Computed values

CdCN₂ [No. 122], ε_biax = +0.75% in the (100) plane
functional: r2SCAN
cell volume per atom: 16.7 Å3/atom
experimental value: unstrained CdCN2 (R-3m): volume = 13.10 Å³/atom (diffraction)